First-principles data

Q: What does r2SCAN+rVV10 give for Nb<sub>4</sub>O<sub>9</sub>Sr<sub>2</sub>Ta (P4/mmm)?
A: The modulus of rigidity is 113 GPa and the elastic modulus is 287 GPa.

Q: What does r²SCAN give for LaAgTl2 (I4/mmm)?
A: The bulk modulus B<sub>0</sub> is 55 GPa.

Q: What does derived from Eliashberg theory (on r2SCAN's linear response, with PBEsol's spin-orbit correction) give for In3SbSe2 (I4/mmm)?
A: The thermodynamic critical magnetic field at 0 K is 24 mT.

Task: estimate the HSE06 result for HfO<sub>8</sub>Sr<sub>6</sub> (Fm-3m).
Answer: aa component of the lattice thermal conductivity tensor at 600 K (phonon Boltzmann equation, DFT-HSE06) 2.37 W m⁻¹ K⁻¹, κ<sub>lat</sub> along the b axis at 600 K from the phonon Boltzmann equation in HSE06 2.37 W m⁻¹ K⁻¹, HSE06 κ<sub>ph</sub>(600 K) along the crystallographic c axis from the Peierls–Boltzmann equation 2.37 W m⁻¹ K⁻¹, phonon mean free path at which the normalized cumulative κ<sub>L</sub> reaches 0.5 (BTE with HSE06, T = 600 K) 16.0 nm, HSE06-BTE average κ<sub>lat</sub> at 600 K with no isotope scattering 2.38 W m⁻¹ K⁻¹ and fraction of the scattering of heat-carrying phonons arising from four-phonon (4ph) processes in an HSE06 Boltzmann transport calculation at 600 K 10.2 %

Task: estimate the r²SCAN result for BiCsO<sub>2</sub> (C2/c).
Answer: net magnetic moment μ 0.0 Bohr magnetons per atom

Q: What does r²SCAN give for Ge<sub>3</sub>O<sub>12</sub>Sc<sub>4</sub> (P-1)?
A: The r2SCAN phonon thermal conductivity in the a direction at 300 K from Boltzmann transport theory is 4.29 W m⁻¹ K⁻¹, the phonon thermal conductivity along b at 300 K from r²SCAN Boltzmann transport calculations is 5.06 W m⁻¹ K⁻¹, the lattice thermal conductivity along [001] at 300 K obtained by solving the BTE with r2SCAN force constants is 4.27 W m⁻¹ K⁻¹, the phonon MFP at 50% of cumulative κ<sub>L</sub> at 300 K from the Boltzmann transport equation with r2SCAN is 24.4 nm, the r2SCAN-BTE orientationally averaged lattice thermal conductivity at 300 K in the isotopically pure limit is 4.59 W m⁻¹ K⁻¹ and the Γ<sub>4ph</sub>/Γ<sub>total</sub> of heat-carrying phonons at 300 K (r2SCAN, BTE) is 6.6 %.

Task: estimate the G0W0@r2SCAN result for N<sub>4</sub>YZr<sub>4</sub> (I4/m).
Answer: hot-electron lifetime at 2 eV (G0W0) 7.6 fs, G₀W₀ IMFP for 2 eV electrons 3.5 nm, G₀W₀ IMFP for 5 eV electrons 0.6 nm, G0W0 quasiparticle lifetime of holes 2 eV below the Fermi level 4.3 fs and G0W0 hole inelastic mean free path at 2 eV 1.5 nm

Task: estimate the phonons alone in r2SCAN, at 300 K result for C<sub>2</sub>SiTi<sub>4</sub> (P6<sub>3</sub>/mmc) (spin-orbit: if heavy).
Answer: resistivity due to electron-phonon scattering at 300 K 36.97 uOhm cm and r2SCAN electron mean free path at 300 K, including any spin-orbit correction 5.1 nm

Q: What does HSE06 give for Cd<sub>3</sub>Se<sub>4</sub>Zn (P-43m)?
A: The calculated band gap E<sub>g</sub> is 1.6 eV.

Q: What does r2SCANh give for BaGa<sub>2</sub>GeSe<sub>6</sub> (BGGSe) (P1)?
A: The mean atomic volume is 27 Å³/atom.

Task: estimate the Boltzmann equation in r2SCAN, with Cd's mass set to 200.6 result for CdMgTe<sub>2</sub> (I-42d) (temperature: 300, mass of: Cd, mass: 200.6).
Answer: relative coherence contribution to the lattice thermal conductivity at 300 K (BTE, r2SCAN, one element's mass changed) 1.93 %, r2SCAN BTE 4ph share of heat-carrying phonon scattering at T = 300 K with mass substitution on one element 18.4 %, phonon MFP at 50% κ<sub>L</sub> accumulation at 300 K from the r2SCAN BTE with the atomic mass of one element modified 169.8 nm, lattice thermal conductivity along the a axis at 300 K from the Boltzmann transport equation in r2SCAN with the atomic mass of one element changed 3.45 W m⁻¹ K⁻¹, phonon thermal conductivity along the b axis at T = 300 K from r²SCAN Boltzmann transport calculations with the mass of one atomic species modified 3.45 W m⁻¹ K⁻¹ and c-axis lattice thermal conductivity at 300 K from the Boltzmann transport equation in r2SCAN with the atomic mass of one element altered 3.36 W m⁻¹ K⁻¹

Task: estimate the derived from AMSET without the carriers' screening of phonons (r2SCAN's bands fitted to HSE06's, with spin-orbit coupling), and from the phonons' Boltzmann equation (r2SCAN+rVV10) result for Te<sub>2</sub>O<sub>5</sub> (tellurium pentoxide) (P2<sub>1</sub>).
Answer: n-type zT_max at 600 K with κ<sub>lat</sub> extrapolated from 300 K 0.0311

Q: What does r²SCAN give for B<sub>3</sub>O<sub>6</sub>Sc (C2)?
A: The mean atomic volume is 11 Å³/atom.

Task: estimate the r²SCAN result for a CuIr<sub>3</sub>(111) slab (Pm-3m).
Answer: WF 5.4 eV

Task: estimate the r²SCAN result for CsCl-type HgMg.
Answer: bulk modulus B<sub>0</sub> 56 GPa

Task: estimate the HSE06 result for Cd3BeSe4 (I-42m).
Answer: calculated E<sub>g</sub>^dir 2.03 eV and calculated E<sub>g</sub> (with SOC) 1.89 eV

Q: What does HSE06 give for olivine-type dicalcium germanate?
A: The calculated E<sub>g</sub>^dir is 5.56 eV and the calculated E<sub>g</sub> (with SOC) is 5.46 eV.

Q: What does r2SCAN+rVV10 give for the (211) face of NaCs2AsBr6 (Fm-3m)?
A: The surface energy per unit area is 0.3 J/m2.

Q: What does r2SCAN+rVV10 give for Hg2Ge2As3P (C2)?
A: The modulus of rigidity is 33 GPa and the elastic modulus is 84 GPa.

Task: estimate the r²SCAN result for Ti3Zn2Al2 (I4/mmm) (remark: the magnetic order is undecided).
Answer: largest local moment 0.79 μ_B, spontaneous magnetization 0.00 T, absolute spin polarisation at the Fermi level 0.00 % and magnetic energy difference ΔE = E<sub>other</sub> − E<sub>FM</sub> (lowest-energy other order) 0.0 meV per magnetic atom

Task: estimate the r2SCAN+rVV10 result for In<sub>5</sub>S<sub>7</sub>Tl (P2<sub>1</sub>/m).
Answer: net magnetic moment μ 0.0 Bohr magnetons per atom

Task: estimate the r2SCAN+U result for an olivine-type CaGeMnO<sub>4</sub>(100) slab.
Answer: surface energy per unit area 1.1 J/m2

Q: What does r2SCAN+U give for As<sub>4</sub>Ni<sub>3</sub>O<sub>16</sub>Zn<sub>3</sub> (P2<sub>1</sub>/c)?
A: The modulus of rigidity is 38 GPa and the elastic modulus is 97 GPa.

Q: What does Boltzmann equation in r2SCAN, with Te's mass set to 183.8 give for O<sub>12</sub>Sc<sub>6</sub>Te (R-3) (temperature: 300, mass of: Te, mass: 183.8)?
A: The relative coherence contribution to the lattice thermal conductivity at 300 K (BTE, r2SCAN, one element's mass changed) is 9.00 %, the r2SCAN BTE 4ph share of heat-carrying phonon scattering at T = 300 K with mass substitution on one element is 12.0 %, the phonon MFP at 50% κ<sub>L</sub> accumulation at 300 K from the r2SCAN BTE with the atomic mass of one element modified is 61.4 nm, the lattice thermal conductivity along the a axis at 300 K from the Boltzmann transport equation in r2SCAN with the atomic mass of one element changed is 6.97 W m⁻¹ K⁻¹, the phonon thermal conductivity along the b axis at T = 300 K from r²SCAN Boltzmann transport calculations with the mass of one atomic species modified is 6.97 W m⁻¹ K⁻¹ and the c-axis lattice thermal conductivity at 300 K from the Boltzmann transport equation in r2SCAN with the atomic mass of one element altered is 8.80 W m⁻¹ K⁻¹.

Q: What does r²SCAN give for L21 InAg2Pr (remark: 4f levels left out)?
A: The calculated band gap E<sub>g</sub> is 0.0 eV.
Experiment gives it a band gap of 0 eV (a metal, no gap).

Q: What does strained cells' stresses (r2SCAN) give for Mg<sub>6</sub>SSe<sub>5</sub> (C2/m)?
A: The longitudinal elastic stiffness given to AMSET is 133 GPa.

Q: What does r²SCAN give for CdCu<sub>2</sub>GeSeTe<sub>3</sub> (Cm)?
A: The r2SCAN phonon thermal conductivity in the a direction at 300 K from Boltzmann transport theory is 4.41 W m⁻¹ K⁻¹, the phonon thermal conductivity along b at 300 K from r²SCAN Boltzmann transport calculations is 4.23 W m⁻¹ K⁻¹, the lattice thermal conductivity along [001] at 300 K obtained by solving the BTE with r2SCAN force constants is 3.93 W m⁻¹ K⁻¹, the phonon MFP at 50% of cumulative κ<sub>L</sub> at 300 K from the Boltzmann transport equation with r2SCAN is 106.7 nm, the r2SCAN-BTE orientationally averaged lattice thermal conductivity at 300 K in the isotopically pure limit is 4.17 W m⁻¹ K⁻¹ and the Γ<sub>4ph</sub>/Γ<sub>total</sub> of heat-carrying phonons at 300 K (r2SCAN, BTE) is 14.5 %.

Q: What does r2SCAN with independent particles and HSE06's gap give for Bi<sub>4</sub>O<sub>11</sub>Ta<sub>2</sub> (P-1) (gap: HSE06, wavelength: 589, thickness: 500)?
A: The polarization-dependent absorption edge shift is 0.11 eV, the absorption coefficient at 589 nm is 0.00 per μm, the maximum theoretical power conversion efficiency (PCE) of a solar absorber layer 500 nm thick is 0.0 %, the IPA optical dielectric constant is 5.35 and the Abbe number is 21.2.

Task: estimate the r²SCAN result for Fe<sub>2</sub>La<sub>2</sub>Se<sub>5</sub> (Cmc2<sub>1</sub>).
Answer: bulk modulus B<sub>0</sub> 67 GPa

Q: What does r2SCAN+rVV10 give for the (20-3) surface of AsSe2 (C2)?
A: The surface energy per unit area is 0.5 J/m2.

Q: What does r2SCAN+DMFT at 600 K with a fixed double counting give for D023 MnPd<sub>3</sub> (I4/mmm) (remark: with mostly assumed scattering)?
A: The thermoelectric power factor S²σ of the paramagnetic phase at 600 K from DMFT is 0.8 μW/(cm K²) and the κ<sub>el</sub> (DMFT, PM phase, T = 600 K) is 22.6 W m⁻¹ K⁻¹.

Task: estimate the r²SCAN result for C<sub>2</sub>NbTa<sub>3</sub> (P3m1).
Answer: mean atomic volume 14 Å³/atom